DFT results

According to r²SCAN+D3(BJ), MgCd2ZnS4 in P3m1 (+1.5% biaxial strain parallel to (0001)) has a calculated Eg of 2.1 eV.
In experiments on unstrained SnO2 (P42/mnm), the volume is 11.91 Å³/atom (diffraction). According to PET-OMat-S (machine-learned potential), anatase-type tin(IV) oxide (+1% axial strain in the [001] direction) has a V/N of 14 Å3/atom.
According to GFN1-xTB (tight binding), tungsten sulfide selenide in P-6m2 (+1.2% biaxial strain parallel to (0001)) has a reciprocal of the direction-averaged inverse hole effective mass of 0.688 m0, a ΔE vs. the undeformed cell of 3.441 meV per atom and a mean in-plane normal stress in the tension-positive convention of 2.523 GPa.
According to PET-OMat-S+D3(BJ) (machine-learned potential), WMo3S4Se4 in P3m1 (-2.4% biaxial strain parallel to (0001)) has a V/N of 18 Å3/atom.
Experiment gives TbMn6Ge6 (P6/mmm) a = 5.232, c = 8.169 Å. According to PBE, TbMn6Ge6 in P6/mmm has a unit-cell edge length a of 5.192 Å and a c of 8.135 Å.
At the r2SCAN level, LaFeSe3 in R3m shows a net spin moment of 0.0 μB/atom.
At the PBEsol level, Mg5ZnO6 in Cmmm (at p = 7.5 GPa) shows a lowest Γ-point phonon frequency excluding acoustic modes (imaginary reported as negative) of 178.5 cm⁻¹, a mean electronic dielectric constant ε∞ of 3.436 and a zero-frequency electronic refractive index (directional average) of 1.854.
According to PBE, lead(II) titanate in Pm-3m (same cell size and shape as PbZrO3) (remark: doubtful) has a reciprocal of the direction-averaged inverse hole effective mass of 1.903 m0.
At the PET-OMat-S (machine-learned potential) level, SiGe in Cm shows a V/N of 22 Å3/atom.
At the PBEsol level, L10 PtPd in P4/mmm (remark: without LO-TO splitting) shows a highest phonon wavenumber at q = 0 (without LO–TO splitting) of 215 cm⁻¹.
At the TPSS level, TaNbC2 in P-6m2 shows an average DOS within approximately ±0.2 eV of the Fermi level of 0.864 states/eV per atom.
According to r²SCAN+D3(BJ)-ATM, Al2Ga4P3As3 in P1 (-1% axial strain in the [010] direction) has a V/N of 21 Å3/atom.
According to PBEsol, ZrSi3O8 in Cmmm has a reciprocal of the direction-averaged inverse hole effective mass of 1.660 m0.
At the r2SCAN level, In2AlP2Sb in Imm2 (+2% [001] uniaxial strain, lateral dimensions fixed) shows an electron effective mass m* of 0.08 m0.
According to PBEsol, Zr2AgC in P63/mmc (+0.5% biaxial strain parallel to (0001)) has an average DOS within approximately ±0.2 eV of the Fermi level of 0.844 states/eV per atom, a ΔE vs. the undeformed cell of 0.769 meV per atom and a mean in-plane normal stress in the tension-positive convention of 1.281 GPa.
At the PET-OMat-S (machine-learned potential) level, Al5Ga3N8 in P-4 (-1.2% biaxial strain parallel to (100)) shows a ΔE vs. the undeformed cell of 2.836 meV per atom and a mean in-plane normal stress in the tension-positive convention of -3.494 GPa.